DFT results

According to PW91, InLiO (space group P4/mmm) has a formation energy of -1.23 eV per atom.

According to PET-OMAD-S (machine-learned potential), InAl2Sb3 (space group P3m1) (+0.5% uniaxial strain along [1-100]) has a lowest optical phonon at the zone centre (negative if imaginary) of 36.36 cm⁻¹.

At the DFT (PBEsol) level, NaClF$_{2}$ (space group R$\bar{3}$m) shows a computed band gap of 2.85 eV.

At the SevenNet-l3i5 (machine-learned potential) level, HfZrN$_{2}$ (space group P4/mmm) shows a bulk modulus of 255 GPa.

According to PBE+U, HgMnF$_{5}$ (space group P2$_{1}$/c) has a magnetic moment of 0.57 μB per atom.

According to r2SCAN meta-GGA, MgLa$_{2}$GeO$_{6}$ (space group P4/mmm) has an electron effective mass of 0.54 electron masses.

According to DFT (PBE), lithium fluoride (LiF) (remark: without LO-TO splitting) has a highest zone-center phonon of 279 cm⁻¹. When it is measured, the highest zone-centre phonon is 305.2 cm⁻¹.

According to BLYP, InB$_{3}$P$_{4}$ (space group R3m) (P = 3 GPa) has a volume of 15.7 Å³ per atom.

At the HSE06@PBE level, KHF2 (space group I4/mcm) shows a computed smallest direct gap of 9.819 eV.

At the DFT (PBE) level, Ba$_{2}$LaTaO$_{6}$ (space group R$\bar{3}$) (-0.75% strain applied along the [0001] axis) shows a lattice constant a of 6.212 Å, a lattice constant c of 14.83 Å, a density of 6.940 g/cm³, a mean distance to the nearest neighbour of 2.205 Å, a shortest distance from O to its first shell of neighbours of 2.020 Å and a longest distance from O to its first shell of neighbours of 2.020 Å.

At the PBE+D3(BJ) level, Zr$_{2}$CS$_{2}$ (space group I4/mmm) shows a computed band gap of 0.00 eV.

At the DFT (PBEsol) level, o-lithium manganese(III) oxide shows a volume of 9.0 Å³ per atom. Experimentally, it has a volume of 9.23 Å³/atom (diffraction).

According to optB88-vdW, a nanosheet of GeBi$_{2}$Se$_{2}$Te$_{2}$ (uniaxially strained in-plane by +2%, normal to a shortest lattice vector, remaining dimensions unchanged) (remark: doubtful) has a work function of 4.72 eV.

At the DFT (PBEsol) level, Co3O4 (space group Fd-3m) (-2.25% biaxial strain in the (111) plane, other dimensions held) (remark: not the ground state) shows a mean distance to the nearest neighbour of 1.865 Å, a shortest distance from Co to its first shell of neighbours of 1.861 Å and a longest distance from Co to its first shell of neighbours of 1.881 Å.

At the PW91 level, lithium zinc nitride (LiZnN) (space group F$\bar{4}$3m) (remark: without LO-TO splitting) shows a highest zone-center phonon of 462 cm⁻¹.

At the DFT (PBEsol) level, Sn$_{2}$GeSi (space group P$\bar{4}$m2) shows a lowest optical phonon at the zone centre (negative if imaginary) of 55.15 cm⁻¹.